First-principles data

compound	space group	case	experimental value	theory	remark	result
CuPS3	P42/mnm	under 2 GPa pressure	-	DFT-LDA	doubtful: the result may have an error that comes from the set-up or the analysis	mean electron effective mass 6.15 electron masses
HgPd5	P4/mmm	-	-	PET-OMAD-S (machine-learned potential)	-	shear modulus (Hill average) 45.42 GPa; Young's modulus (Hill average) 125.4 GPa; elastic constant C11 225.2 GPa; elastic constant C12 130.8 GPa; elastic constant C13 163.6 GPa; elastic constant C33 205.1 GPa
Co2MnTi8W	C2/m	[100]–[010] shear strain: +4.5%	-	r2SCAN+SOC	-	density of states within about 0.4 eV of the Fermi level 1.206 states/eV per atom
CsI6MnSc	P312	-3% isotropic strain within the (0001) plane	-	DFT (PBEsol)	-	volume 43.8 Å³ per atom
GeInMg2Sr	I4mm	-	-	PET-MAD-S 1.6 (machine-learned potential)	-	shear modulus (Hill average) 28.85 GPa; Young's modulus (Hill average) 70.23 GPa; elastic constant C11 69.21 GPa; elastic constant C12 23.91 GPa; elastic constant C13 25.90 GPa; elastic constant C33 84.06 GPa
Ag5Au2	I4/mmm	-	-	rMS-RPBEl	-	volume 17.2 Å³ per atom
Ru2Al3	I4/mmm	-1.5% biaxial strain in the (001) plane	-	r2SCAN meta-GGA	-	density of states within about 0.2 eV of the Fermi level 0.253 states/eV per atom; energy relative to the unstrained cell 7.802 meV/atom; mean in-plane stress, positive in tension -6.101 GPa
Ba5Sn	P4/mmm	-	-	PET-OMat-S (machine-learned potential)	-	shear modulus (Hill average) 6.79 GPa; Young's modulus (Hill average) 16.71 GPa; elastic constant C11 22.18 GPa; elastic constant C12 2.51 GPa; elastic constant C13 7.64 GPa; elastic constant C33 13.59 GPa
C6H6In2F2Se4	P-1	at 1 GPa	-	CHGNet 0.3.0+D3(BJ) (machine-learned potential)	-	volume 14.6 Å³ per atom
AgAuBa4O6	Cmcm	under 20 GPa pressure	-	r2SCAN meta-GGA	-	volume 15.3 Å³ per atom
MnO8Re2	P-3m1	biaxially strained by +1.5% in the (0001) plane, cell otherwise fixed	-	r2SCAN+rVV10	not the ground state	largest spin moment on one atom 4.319 μB; energy relative to the unstrained cell 2.319 meV/atom; mean in-plane stress, positive in tension 1.514 GPa
Na2UO3	C2/m	-	-	DFT (PBEsol)	-	lowest optical phonon at the zone centre (negative if imaginary) -94.64 cm⁻¹
C4H6N6O3	C2/c	under 2 GPa pressure	-	TASK	-	calculated band gap 2.75 eV
Bi2Te3	R-3m	under 1 GPa pressure	Bi2Te3 (R-3m) at ambient pressure: volume 33.95 Å³/atom (diffraction)	MS-B86bl	-	volume 32.1 Å³ per atom
NbRu8	I4/mmm	-	-	DFT (PBEsol)	-	volume 13.8 Å³ per atom
LaOsAl4	Pmma	-	-	r2SCAN meta-GGA	-	density 6.237 g/cm³; mean distance to the nearest neighbour 2.625 Å; lattice constant a 7.814 Å; lattice constant b 4.196 Å; lattice constant c 7.099 Å; mean distance from the Os site to its 8 nearest neighbours 2.576 Å
C12H10Cl2HgN2O4	P-1	at 1 GPa	-	r2SCAN+D3(BJ)-ATM	doubtful: the result may have an error that comes from the set-up or the analysis	mean electron effective mass 4.47 electron masses
Sb3Se3O2	I4/mmm	-	-	r2SCAN+D3(BJ)	-	volume 20.8 Å³ per atom
As3Nb2P3Ta3V	C2	+1.5% strain applied along the [001] axis	-	PET-OMat-S (machine-learned potential)	-	volume 16.7 Å³ per atom
MnSb4Se8	R-3m	-	-	r2SCAN meta-GGA	-	net magnetic moment 0.32 μB per atom
Pd10CdGaAs2	Pmmm	-	-	PET-OMAD-S (machine-learned potential)	-	bulk modulus 164 GPa
FeHfNi6	P4/mmm	+1% strain applied along the [001] axis	-	DFT (PBEsol)	-	mean transverse strain -0.365 %
In2O12W3	Pbcn	-	a = 13.382, b = 9.614, c = 9.713 Å (diffraction, on the paper's own axes)	HSE06 hybrid DFT	-	lattice constant a 13.60 Å; lattice constant b 9.720 Å; lattice constant c 9.817 Å; density 4.981 g/cm³; mean distance to the nearest neighbour 1.805 Å; shortest distance from O to its first shell of neighbours 1.760 Å
Nb2P7SiTa2	P1	-	-	DFT (PBEsol)	-	volume 15.7 Å³ per atom
C5H12Cl2N4OZn	P-1	at 6 GPa	-	r2SCAN+D3(BJ)	-	longest distance from Zn to its first shell of neighbours 2.245 Å; change in volume -19.81 %
α-CW	-	-	C33 972 GPa (single crystal), C44 328 GPa (single crystal, ultrasonic pulse-echo), Poisson's ratio 0.22 (hexagonal), longitudinal speed of sound 6900 m/s, transverse speed of sound 4.18 km/s (ultrasonic), Debye temperature 493 K (calorimetric)	HISS	-	elastic constant C33 1151 GPa; elastic constant C44 364.1 GPa; Poisson's ratio (Hill average) 0.195; longitudinal speed of sound in a polycrystal 7.553 km/s; transverse speed of sound in a polycrystal 4.649 km/s; elastic Debye temperature 705.0 K
AlBaInO4	I4mm	-	-	RPA@r2SCAN	doubtful: it includes the strain energy of another functional's geometry	formation energy -2.52 eV per atom
MnFeNi2	Pmmm	-	-	SevenNet-l3i5 (machine-learned potential)	not the ground state	volume 11.3 Å³ per atom
Ba3CaS4	P4/mmm	-	-	DFT-LDA	-	calculated band gap 1.88 eV
Si	R-3m	-	-	HISS+SOC	doubtful: it relaxed to a cell whose proportions differ from the given one's by over 8%	density of states within about 0.2 eV of the Fermi level 0.360 states/eV per atom; mean Fermi velocity 17.51 10⁵ m/s
Ag6Pd2Ru	Immm	fixed RuPd2Pt6 cell	-	DFT (PBEsol)	doubtful	net magnetic moment 0.18 μB per atom
Li2Rb2S4Zr	C2	-	-	HSE06 hybrid DFT	-	calculated band gap 1.39 eV